crystal, space group, case, expt., theory, remark, result
SnSi3, R3m, "P substituting for Si (next to 3 Si and 1 Sn), 1 in 21", -, GGA-PBEsol, -, calculated gap between filled and empty levels 0.000 eV
NbSF2, P4/mmm, "neutral S interstitial, 32-atom cell", -, GGA-PBE, doubtful, density of states within about 0.4 eV of the Fermi level 0.433 states/eV per atom
Al1 As2 In2 P1, No. 44, "(010) surface plane, film thickness 12.5 Å", -, r²SCAN, -, electron affinity 3.78 eV
N3 Sc2 Y1, -, "(110)-oriented film, film thickness ~9 Å, {100}-oriented with respect to the parent cubic axes, In in place of the outermost Y", -, GGA-PBEsol, -, ionization potential 4.21 eV
orthorhombic MgSiN2, -, "(010) surface plane, film thickness 16.2 Å", -, PBE+D3(BJ), -, electron affinity 2.56 eV
zinc-blende GaP, F-43m, "(110) surface, 11.6 Å film", "surface energy = 1.9 J/m² (zinc-blende, (110) face)", MACE-MPA-0 (machine-learned potential), -, surface energy 0.74 J/m²
Au1 Li2 P1, No. 194, -, -, r2SCAN+SOC, -, density of states within about 0.2 eV of the Fermi level 0.077 states/eV per atom
9R-ZnS, No. 160, "neutral sulfur vacancy (V_S) (site 1 of 3), supercell size: 24 atoms", -, GGA-PBE, -, mean outward shift of the defect site's first shell of neighbours -0.136 Å; largest shift of a host atom 0.703 Å
Be1 O4 Te1, No. 82, "gold-for-beryllium substitution (Au_Be), 1/5 substitution", -, HSE, -, calculated gap between filled and empty levels 1.929 eV; net spin moment of the cell 1 μB; largest spin moment on one atom 0.558 μB
ordered In0.75Ga0.25P, No. 8, "(010) surface plane, film thickness 10.2 Å", "In0.75Ga0.25P (P63mc): band gap = 1.6 eV (nanostructure, 10 K, photoluminescence assigned to band-to-band emission)", HSE06@PBE, -, calculated band gap 2.03 eV
Cd1 N2 Si1, No. 160, "(11-20) surface plane, film thickness 7.8 Å", -, GGA-PBEsol, -, surface energy 0.54 J/m²
B4 Fe1 Ni3, No. 38, "(010) surface plane, film thickness 5.7 Å", -, GGA-PBE, doubtful: it includes the strain energy of another functional's geometry, surface energy 2.78 J/m²